## AuPO2 in Pm
rev-vdW-DF2 results
volume per atom: 15 A^3/atom

## rhombohedral Ba2BiTaO6, 2 GPa
DD-RSH-CAM results
E_onset (α = 10 μm⁻¹): 4.688 eV
reflectance (589 nm): 13.87 %
n(589 nm): 2.187
imaginary part of the refractive index at 589 nm: 0.000
n(193 nm): 3.030
imaginary part of the refractive index at 193 nm: 0.988

## CH7Ga3O in P-1
rVV10 results
lowest zone-center optical phonon frequency (negative if imaginary): 27.60 1/cm

## TaW3Ni2 in Cmmm
r2SCAN+rVV10 results
volume per atom: 14 A^3/atom

## cubic antiperovskite Sr3SiO in Pm-3m
GGA-PBEsol results
volume per atom: 25 A^3/atom
expt.: Sr3SiO (Pnma): volume 25.54 Å³/atom (diffraction)

## CaMgTi4O10 in Amm2
r²SCAN results
remark: doubtful
average electron effective mass: 1.35 m₀

## MnPd2 in Cmcm
MACE-MPA-0 (machine-learned potential) results
remark: not the ground state; without LO-TO splitting
top zone-centre optical mode: 210 1/cm

## Pb3MgSe4 in I4/mmm
MACE-MPA-0 (machine-learned potential) results
E_form: -0.7 eV per atom

## Y2RuPt3Si4 in P-4m2
SevenNet-l3i5 (machine-learned potential) results
elastic constant C44: 39.37 GPa
ν (Hill average): 0.383
longitudinal wave speed cL in a polycrystal: 4.745 km s⁻¹
aggregate shear-wave velocity VS: 2.069 km s⁻¹
elastic-constant Debye temperature TD: 269.6 K

## Cr2PtB2 in Immm
r2SCAN+rVV10 results
remark: not the ground state; doubtful
density of states N(E) averaged over approximately EF ± 0.2 eV: 0.666 states/eV per atom

## In2Al2BP5 in Cm, ε_biax = +1.2% in the (010) plane
HSE06 results
calculated Eg: 1.5 eV

## Sc2RuNi in P4/mmm
HSE06 results
elastic constant C13: 68.14 GPa
elastic constant C33: 243.3 GPa
elastic constant C44: 53.75 GPa
ν (Hill average): 0.281
longitudinal wave speed cL in a polycrystal: 5.848 km s⁻¹
aggregate shear-wave velocity VS: 3.226 km s⁻¹

## 2H-TaS2, ε_biax = +0.5% in the (0001) plane
HSE06+D3(BJ) results
density of states N(E) averaged over approximately EF ± 0.2 eV: 0.613 states/eV per atom
energy difference ΔE with respect to the unstrained lattice: 0.875 meV/atom
average in-plane stress (tensile positive): 1.494 GPa

## BaAg2GeS3Se in P21, ε_biax = -3% in the (100) plane
HSE06 results
calculated Eg: 1.6 eV

## NbSnSi6C4Ge4 in Amm2
r²SCAN results
volume per atom: 16 A^3/atom

## SnC in R3m
GAM results
calculated lowest direct bandgap: 0.854 eV

## Fe2TlSe2 in I4/mmm
HSE06 results
calculated Eg: 0.0 eV

## HfZr2Ag in P4/mmm
AM05 results
density of states N(E) averaged over approximately EF ± 0.2 eV: 0.836 states/eV per atom
average electron speed at the Fermi level: 2.765 10⁵ m/s

## chalcopyrite ZnGeAs2 in I-42d, 0.5 GPa
PET-OMAD-S (machine-learned potential) results
volume per atom: 22 A^3/atom
expt.: ZnGeAs2 (I-42d) at ambient pressure: volume 22.40 Å³/atom (diffraction)

## Ni3Co4Al in P4/mmm, in the Ti3Co4Al lattice
SCAN results
density of states N(E) averaged over approximately EF ± 0.2 eV: 0.794 states/eV per atom
DOS spin polarization near EF: -58.49 %
max. atomic spin moment ms: 1.887 μ_B

## Y2MnZrS6 in R3, spins up-up-down
GGA-PBEsol results
max. atomic spin moment ms: 4.146 μ_B
relative total energy (ferromagnetic start = 0): -13.46 meV per Mn atom

## BaAuO2 in Cmmm
SevenNet-0 (machine-learned potential) results
lowest zone-center optical phonon frequency (negative if imaginary): 19.85 1/cm

## NbZn2Al in P4/mmm
MS-B86bl results
volume per atom: 15 A^3/atom

## CdS in P63mc
GGA-PBEsol results
calculated Eg: 1.0 eV
expt.: CdS (phase not stated): band gap 2.4 eV (bulk macrocrystals)